## In6Ga2TeSe7, sheet
r²SCAN+D3(BJ) results
calculated widest gap near the Fermi level: 2.001 eV
calculated gap between filled and empty levels: 2.001 eV

## PdGeS3, point defect Au_Pd in a sheet, 1 of 4 replaced
HSE03 results
remark: doubtful
calculated widest gap near the Fermi level: 0.672 eV
net spin moment of the cell: 0.000 μB
largest spin moment on one atom: 0.000 μB

## CaCu2O4 (space group Pmna), Hg substituting for Cu, 1 in 8
DFT-PBEsol results
remark: doubtful
calculated widest gap near the Fermi level: 0.469 eV

## Ba2ZnO3 (space group C2/c), Pd substituting for Zn, 1 in 4
r²SCAN+rVV10 results
remark: doubtful
calculated widest gap near the Fermi level: 1.484 eV

## AlInS3, point defect Cl_S (site 1 of 3) in a sheet, 1 of 24 replaced
hybrid DFT (HSE06) results
calculated widest gap near the Fermi level: 2.868 eV
calculated gap between filled and empty levels: 0.000 eV

## TaLa2N3O (space group Immm, #71), point defect Ta_i^0, supercell size: 35 atoms
AM05 results
calculated widest gap near the Fermi level: 0.634 eV
calculated gap between filled and empty levels: 0.000 eV

## SeO2 (space group Pmc21, #26)
CAM-B3LYP results
calculated widest gap near the Fermi level: 7.828 eV
calculated gap between filled and empty levels: 7.828 eV

## triclinic W2La2O9, point defect S_O (site 7 of 9), 1 of 18 replaced
hybrid DFT (HSE06) results
calculated widest gap near the Fermi level: 4.127 eV
calculated gap between filled and empty levels: 4.127 eV

## Ga4TeSeS2, point defect As_Se in a sheet, 1 of 4 replaced
DFT-PBEsol results
calculated widest gap near the Fermi level: 1.405 eV
calculated gap between filled and empty levels: 0.000 eV

## Cd2Ge2PAs3 (space group C2, #5), point defect Sb_As (site 1 of 2), 1 of 12 replaced
SOGGA11-X results
calculated widest gap near the Fermi level: 2.186 eV
calculated gap between filled and empty levels: 2.186 eV

## GaAl5As3Sb3 (space group Pm)
evGW@r²SCAN results
calculated widest gap near the Fermi level: 1.427 eV
calculated gap between filled and empty levels: 1.427 eV

## CdZnSiO4 (space group Cm)
hybrid DFT (HSE06) results
calculated widest gap near the Fermi level: 3.123 eV
calculated gap between filled and empty levels: 3.123 eV

## LuCsTe2 (space group P63/mmc, #194), point defect Y_Lu, 1 of 8 replaced
HSEsol results
calculated widest gap near the Fermi level: 1.891 eV
calculated gap between filled and empty levels: 1.891 eV

## InAg2BSe4 (space group I-4, #82), point defect Tl_In, 1 of 4 replaced
hybrid DFT (HSE06) results
calculated widest gap near the Fermi level: 1.301 eV
calculated gap between filled and empty levels: 1.301 eV

## Al3InB2As6 (space group P1, #1)
hybrid DFT (HSE06) results
calculated widest gap near the Fermi level: 0.618 eV
calculated gap between filled and empty levels: 0.618 eV

## ordered GaP0.875As0.125 (space group Cm, #8), point defect V_Ga^0 (site 3 of 8), supercell size: 32 atoms
hybrid DFT (HSE06) results
calculated widest gap near the Fermi level: 1.733 eV
calculated gap between filled and empty levels: 0.000 eV

## Ag4TeO4S (space group P213, #198), point defect Sn_Ag (3-fold site), 1 of 16 replaced
hybrid DFT (HSE06) results
calculated widest gap near the Fermi level: 1.733 eV
calculated gap between filled and empty levels: 0.000 eV

## SnPbSSe (space group Cm, #8), point defect Te_Se (next to 2 Pb and 3 Sn), 1 of 6 replaced
hybrid DFT (HSE06) results
calculated widest gap near the Fermi level: 1.210 eV
calculated gap between filled and empty levels: 1.210 eV

## Ga3In3P4As2 (space group Pmm2, #25), point defect V_In^0 (next to 4 P), supercell size: 24 atoms
HSEsol results
remark: doubtful: the moment doesn't fit the electron count, so bands are partly filled on this k-mesh
calculated widest gap near the Fermi level: 0.756 eV
calculated gap between filled and empty levels: 0.000 eV
net spin moment of the cell: 0.500 μB
largest spin moment on one atom: 0.082 μB

## K2RbSbBr6 (space group R3, #146), point defect O_Br (site 2 of 2), 1 of 18 replaced
HISS results
calculated widest gap near the Fermi level: 2.725 eV
calculated gap between filled and empty levels: 1.203 eV
net spin moment of the cell: 1 μB
largest spin moment on one atom: 0.193 μB

## H2InAsO5 (space group P-1, #2), point defect Si_As, 1 of 4 replaced
hybrid DFT (HSE06) results
calculated widest gap near the Fermi level: 2.412 eV
calculated gap between filled and empty levels: 2.412 eV
net spin moment of the cell: 1 μB
largest spin moment on one atom: 0.685 μB

## Ca2TiO4 (space group Fddd), neutral Ca interstitial, 28-atom cell
vdW-DF-cx results
calculated widest gap near the Fermi level: 2.915 eV
calculated gap between filled and empty levels: 0.480 eV

## Zn7CaO8 (space group P3m1, #156), point defect S_O (site 1 of 4), 6.25% S substitution
PBEsol+D3(BJ) results
calculated widest gap near the Fermi level: 0.791 eV
calculated gap between filled and empty levels: 0.791 eV

## M-type TaLuO4 (space group C2/c, #15)
DD-RSH-CAM results
calculated widest gap near the Fermi level: 7.079 eV
calculated gap between filled and empty levels: 7.079 eV

## Ga5AlP5As (space group P1)
hybrid DFT (HSE06) results
calculated widest gap near the Fermi level: 1.276 eV
calculated gap between filled and empty levels: 1.276 eV

## TeO3 (space group R-3c, #167), point defect W_Te, 1 of 8 replaced
r²SCANh results
calculated widest gap near the Fermi level: 3.192 eV
calculated gap between filled and empty levels: 3.192 eV
lab value: undoped TeO3 (VF3-type rhombohedral (phase I, beta-TeO3), R-3c): band gap 3.25 eV (powder)

## Al6N5P (space group P31m, #157), point defect N_Al^0 (site 2 of 3), supercell size: 36 atoms
r²SCAN+D4 results
remark: doubtful
calculated widest gap near the Fermi level: 1.676 eV

## SbAsS3 (space group Pnma, #62), point defect Pb_Sb, 1 of 8 replaced
HSE06+D3(BJ) results
remark: doubtful: the cells may differ in a second way, such as a distortion that only some of them made, so their differences needn't come from the stated change
calculated widest gap near the Fermi level: 1.785 eV
calculated gap between filled and empty levels: 0.000 eV
lab value: SbAsS3 (amorphous): optical gap 1.87 eV (film, 298 K, indirect allowed Tauc fit, after 532 nm laser illumination, optical transmission)

## AlGa2NP2 (space group Cm, #8), point defect In_Ga (site 1 of 4), 1 of 12 replaced
hybrid DFT (HSE06) results
calculated widest gap near the Fermi level: 0.845 eV
calculated gap between filled and empty levels: 0.845 eV

## BaSbSe2F (space group P21/c), Rb substituting for Ba, 1 in 8
HSE06+D3(BJ) results
calculated widest gap near the Fermi level: 1.764 eV
calculated gap between filled and empty levels: 0.000 eV

## enargite-type Cu3PSe4, point defect Zr_Cu (site 1 of 2), 1 of 12 replaced
hybrid DFT (HSE06) results
remark: doubtful
calculated widest gap near the Fermi level: 0.491 eV
lab value: undoped Cu3PSe4 (Pmn21): band gap 1.35 eV (optical band gap)

## K2H2MnOF5 (space group P21/m, #11), point defect S_O, 1 of 4 replaced
mBEEF results
remark: not the ground state; doubtful
calculated widest gap near the Fermi level: 1.110 eV